r2SCAN meta-GGA run on orthorhombic germanium oxide (GeO2) (space group Ibam) finished: ε(0) = 6.1 [observed: GeO2 (P42/mnm): static permittivity 14.5 (single crystal, in the basal plane, infrared reflectance)]
DFT (PBEsol) run on rhombohedral Al5As4In2P3 (space group R3m), +0.5% isotropic strain within the (0001) plane (remark: doubtful) finished: ε(0) = 12.2
DFT (PBEsol) run on trigonal IrKTe2 (space group P-3m1) (remark: doubtful) finished: ε(0) = 14.2
r2SCAN meta-GGA run on CdZnGeSe4 (space group I-4), -2.4% uniaxial strain along [100] finished: ε(0) = 10.2
r2SCAN meta-GGA run on rhombohedral Al2CaO6Ti (space group R3) finished: ε(0) = 15.3
r2SCAN meta-GGA run on triclinic Ag4S7Te (space group P1), +3.6% isotropic strain within the (001) plane finished: ε(0) = 11.6
r2SCAN+D4 run on magnesium metasilicate post-perovskite, +2% strain along [010], no Poisson relaxation finished: ε(0) = 14.9 [observed: unstrained MgSiO3 (phase not stated): static permittivity 6 (ceramic, at 1 MHz)]
DFT (PBEsol) run on LiZrRuBi (space group F-43m) (remark: doubtful) finished: ε(0) = 37.1